Calculated properties

optB88-vdW gives 3C-SiC a volume of 10 Å³ per atom. When SiC (F-43m) is measured, the volume is 10.35 Å³/atom (diffraction).

SevenNet-0 (machine-learned potential) gives akimotoite (MgSiO3) [R-3] a volume of 9 Å³ per atom. Experimentally, MgSiO3 (R-3) has a volume of 8.75 Å³/atom (diffraction).

DFT-PBEsol gives AlIn [P4/mmm] a volume of 21 Å³ per atom.

DFT-PBE gives Ga3Al2As4P [Cm] a volume of 23 Å³ per atom.

MACE-MPA-0 (machine-learned potential) predicts that rock-salt NiO (remark: not the ground state) has a volume of 10 Å³ per atom. Measurements on NiO (Fm-3m) find a volume of 9.12 Å³/atom (diffraction).

DFT-PBE gives In5GaP6 [P31m] a volume of 25 Å³ per atom.

PET-OMat-S (machine-learned potential) predicts that PtSeTe [P3m1] has a volume of 24 Å³ per atom.

DFT-PBE gives VNbO5 [P2/m] a volume of 16 Å³ per atom.

MACE-MPA-0 (machine-learned potential) gives LaYNb2O8 [P2] a volume of 13 Å³ per atom.

PBE+D3(BJ) predicts that tetradymite-type Sb2SeTe2 has a volume of 30 Å³ per atom. Measurements on Sb2SeTe2 (R-3m) find a volume of 30.32 Å³/atom (302 K, diffraction).

DFT-PBEsol gives YRu2Si2 [I4/mmm] a volume of 16 Å³ per atom.

rev-vdW-DF2 predicts that α-MoO3 has a volume of 13 Å³ per atom. In the lab, MoO3 (Pnma) shows a volume of 12.69 Å³/atom (diffraction).